First-principles data

* KSbTe [Cmme, orthorhombic]: r2SCAN+rVV10 width of the hyperbolic range of photon energy 3.59 eV, chroma C* 1, lightness L* 85, redness a* -1, yellowness b* 0.00, least plasma energy over polarisations 0.83 eV
* Ra2YSbO6 [Fm-3m, cubic]: r2SCAN electronic permittivity 4.03
* Na2ZrSe3 [C2/m]: r2SCAN+rVV10 static dielectric constant 19.2
* InSb2S4Cl [C2/m, monoclinic]: HSE06 calculated least direct gap 2.25 eV [lab value: band gap 1.8 eV (UV-vis diffuse reflectance)]
* LaBiNb2O8 [C2]: r2SCAN static dielectric constant 45.9
* Ni3Ga2Ge [P6/mmm, hexagonal]: phonons alone in r2SCAN, at 300 K mean free path of electrons at 300 K in r2SCAN 11.4 nm
* Th3Si3Br2 [C2/m, monoclinic]: r2SCAN+rVV10 volume 25.1 Å³ per atom
* Sr2HgAs2 [Pmmn, orthorhombic]: r2SCAN+rVV10 calculated Kane energy of the transition across the least direct gap 0.00 eV
* ZrTiNi3Pt3 [P63/mmc]: r2SCAN formation energy -0.71 eV per atom
* Pr3Al5O12 [Ia-3d, cubic]: r2SCAN density 5.33 g/cm³, energy above competing phases 49 meV/atom
* CsAu [P-62m]: r2SCAN+rVV10 net magnetic moment 0.00 μB per atom
* ThAsBr [Pmmn, orthorhombic]: r2SCAN+rVV10 (remark: or more) hole mass in the heaviest direction 50 mₑ